Computed values

## Hf3ZnN (Cmcm)
r2SCAN+rVV10 results
crystal density: 12.65 g/cc
signed distance to the hull of all other phases (positive above): -48 meV/atom
atomization energy per atom: 6.32 eV atom⁻¹
electronic density of states at the Fermi level N(EF): 0.61 per eV per atom

## LaMg5Pd2 (Immm)
DFT-r2SCAN results
bulk modulus K: 57 GPa

## Au2HfAl (Fm-3m)
DFT-r2SCAN results
bulk modulus K: 158 GPa

## Gd2Mo4O15(011) surface (P2_1/c), on: cation
r2SCAN+U results
adsorption energy E_ads of H2O on a surface metal or metalloid cation: -1.28 eV
adsorption energy E_ads of NH3 on a surface metal or metalloid cation: -1.30 eV
E_ads(H2O) − E_ads(NH3) on a metal or metalloid ion: 0.02 eV

## Li2BaAs (Pmmn)
r2SCAN+rVV10 results
crystal density: 3.90 g/cc
signed distance to the hull of all other phases (positive above): 92 meV/atom
atomization energy per atom: 2.93 eV atom⁻¹

## MgCdSe2 (P-4m2)
the study of doping limits (r2SCAN+rVV10, against HSE06's band edges) results
n-type doping limit below the CBM: -0.47 eV
Fermi-level limit for hole doping, measured upward from the top of the valence band: 0.15 eV

## FeSn(BO3)2(10-14) surface (R-3), slab: large
the study of adsorption in HSE06 (starting from r2SCAN's structures) results
HSE06 adsorption energy of OH: 0.47 eV

## Fe2Al (C2/m)
DFT-r2SCAN results
mean atomic volume: 12 Å^3/atom

## TbBi2O4Br (P4/mmm)
r2SCAN+D4 results
mean atomic volume: 17 Å^3/atom
experimental value: volume = 17.27 Å³/atom (diffraction)

## Y2CoSn6 (Cmmm), compare: mixture
RPBE results
electronic band gap from the Hammer–Hansen–Nørskov (RPBE) functional: 0.00 eV

## CuHg2BSe4(110) surface (I-4)
r2SCAN+rVV10 results
E_surf: 0.4 J/m2

## RbPaO3(100) surface (Pm-3m)
r2SCAN+rVV10 results
E_surf: 1.1 J/m2

## La2(HPO3)3 (Pnma)
DFT-r2SCAN results
magnetic moment per atom: 0.0 μB/atom

## AlB2-type niobium diboride(11-22) surface
DFT (LDA) results
work function Φ: 4.6 eV
experimental value: NbB2 (P6/mmm): work function = 3.65 eV (probably effective work function, thermionic emission)

## PtTe (P4_2/m)
r2SCAN+rVV10 results
crystal density: 11.26 g/cc
signed distance to the hull of all other phases (positive above): 65 meV/atom
atomization energy per atom: 4.61 eV atom⁻¹

## ZrNiSi (Pnma), interstitial He
DFT-r2SCAN results
binding energy (BE) of one additional He atom: -3.17 eV
relaxation volume of one He interstitial: 5.5 Å^3
net cell magnetic moment change ΔM for one added He atom: 0.00 μB